Q: What does HSE06 give for orthorhombic AlMo5 (space group Cmmm, orthorhombic) (-1.5% (010) biaxial strain)?
A: The mean atomic volume is 15.0 Å³/atom.

Task: estimate the SevenNet-l3i5 (machine-learned potential) result for 9R-BaRuO3 (space group R-3m).
Answer: mean atomic volume 14.3 Å³/atom
Experimentally, it has a volume of 13.78 Å³/atom (diffraction).

Task: estimate the PET-OMAD-S (machine-learned potential) result for BaAlBO3F2 (space group P63/m) (at 8 GPa).
Answer: mean atomic volume 11.0 Å³/atom
In the lab, BaAlBO3F2 (P63/m) at ambient pressure shows a volume of 12.12 Å³/atom (diffraction).

Q: What does PBEsol give for CsKMgPb (space group Ama2)?
A: The mean atomic volume is 43.2 Å³/atom.

Task: estimate the r²SCAN+rVV10 result for trigonal Bi4SeS (space group P-3m1, trigonal).
Answer: mean atomic volume 30.0 Å³/atom

Q: What does PBEsol give for tetragonal Pd5Cu3 (space group P4/mmm, tetragonal)?
A: The mean atomic volume is 13.4 Å³/atom.

Q: What does r²SCAN+D3(BJ)-ATM give for C7H3ClN2O2 (space group P-1) (at 1.5 GPa)?
A: The mean atomic volume is 11.1 Å³/atom.
In the lab, C7H3ClN2O2 (P-1) at ambient pressure shows a volume of 12.91 Å³/atom (294 K, diffraction).

Task: estimate the LDA result for tetragonal Co4Fe3Ni (space group P-4m2, tetragonal) (at 6 gigapascals) (remark: doubtful).
Answer: mean atomic volume 9.6 Å³/atom

Q: What does r²SCAN+D3(BJ) give for monoclinic Hf2Te3SeCl4 (space group Cm, monoclinic)?
A: The mean atomic volume is 27.6 Å³/atom.

Q: What does SOGGA give for trigonal V4Mo3Ru2 (space group P-3m1, trigonal)?
A: The mean atomic volume is 13.7 Å³/atom.

Task: estimate the PET-OMAD-S+D3(BJ) (machine-learned potential) result for triclinic SeS (selenium monosulfide) (space group P1, triclinic) (at 6 gigapascals) (remark: doubtful: it relaxed to a cell whose proportions differ from the given one's by over 8%).
Answer: mean atomic volume 18.4 Å³/atom

Q: What does r²SCAN+D3(BJ) give for trigonal LuHBrI (space group P-3m1, trigonal) (P-3m1 configuration, 25% heteroatomic pairs)?
A: The mean atomic volume is 23.2 Å³/atom.

Q: What does SCAN give for trigonal In2AlPAs2 (space group P3m1, trigonal)?
A: The mean atomic volume is 25.4 Å³/atom.

Q: What does r2SCAN give for AlAsSSe3 (space group P1) (+0.8% uniaxial strain along [010])?
A: The mean atomic volume is 27.3 Å³/atom.

Task: estimate the rev-vdW-DF2 result for La2GeI2 (space group R-3m) (at 2 GPa).
Answer: mean atomic volume 34.7 Å³/atom
In the lab, La2GeI2 (R-3m) at ambient pressure shows a volume of 37.51 Å³/atom (diffraction).

Q: What does MACE-MPA-0 (machine-learned potential) give for triclinic Cu2Ga2STe3 (space group P1, triclinic)?
A: The mean atomic volume is 25.9 Å³/atom.

Task: estimate the rev-vdW-DF2 result for trigonal CaYAu2Sn2 (space group P-3m1, trigonal).
Answer: mean atomic volume 24.5 Å³/atom

Task: estimate the rev-vdW-DF2 result for trigonal HfSn4Se10 (space group P-3m1, trigonal) (-0.5% (0001) biaxial strain).
Answer: mean atomic volume 25.9 Å³/atom

Q: What does optPBE-vdW give for hexagonal Nb2Cu (space group P6_3/mmc, hexagonal)?
A: The mean atomic volume is 16.3 Å³/atom.

Task: estimate the r2SCAN result for tetragonal CuGa2SbSe2 (space group I-4m2, tetragonal).
Answer: mean atomic volume 24.2 Å³/atom

Q: What does HSE06 give for orthorhombic Ta3Ti3WIr5 (space group Cmm2, orthorhombic) (at 10 gigapascals)?
A: The mean atomic volume is 14.9 Å³/atom.

Q: What does PBEsol give for trigonal Ni2Cu7Sn3 (space group P3m1, trigonal) (at 20 gigapascals)?
A: The mean atomic volume is 12.1 Å³/atom.

Task: estimate the r2SCAN result for cubic Mo2RuNiSi2 (space group F-43m, cubic).
Answer: mean atomic volume 15.3 Å³/atom

Task: estimate the HSE06 result for tetragonal RuIn3 (space group P4_2/mnm, tetragonal) (+1.5% (110) biaxial strain).
Answer: mean atomic volume 22.8 Å³/atom

Task: estimate the PET-OMat-S+D3(BJ) (machine-learned potential) result for C26H10N4 (space group P-1).
Answer: mean atomic volume 10.7 Å³/atom
Measurements on C26H10N4 (P-1) find a volume of 12.45 Å³/atom (100 K, diffraction).

Task: estimate the r2SCAN result for monoclinic CsRb3Cu2Sn2 (space group Pm, monoclinic).
Answer: mean atomic volume 39.7 Å³/atom

Task: estimate the r2SCAN result for orthorhombic BaEuAg2Cu2Ge4 (space group C222, orthorhombic).
Answer: mean atomic volume 20.4 Å³/atom

Q: What does MACE-MPA-0 (machine-learned potential) give for 3C-SiC (space group F-43m)?
A: The mean atomic volume is 10.6 Å³/atom.
When it is measured, the volume is 10.35 Å³/atom (diffraction).

Task: estimate the PBEsol result for Al7PSb6 (space group I-4m2) (+1.5% uniaxial strain along [100]).
Answer: mean atomic volume 28.1 Å³/atom

Q: What does MACE-MPA-0 (machine-learned potential) give for hexagonal Sc5Ga3 (space group P6_3/mcm, hexagonal)?
A: The mean atomic volume is 21.3 Å³/atom.

Q: What does PBEsol give for orthorhombic Cu2ZnGaTe4 (space group Ama2, orthorhombic)?
A: The mean atomic volume is 26.3 Å³/atom.

Task: estimate the PBEsol result for Li2LaYS4 (space group I-4m2).
Answer: mean atomic volume 21.6 Å³/atom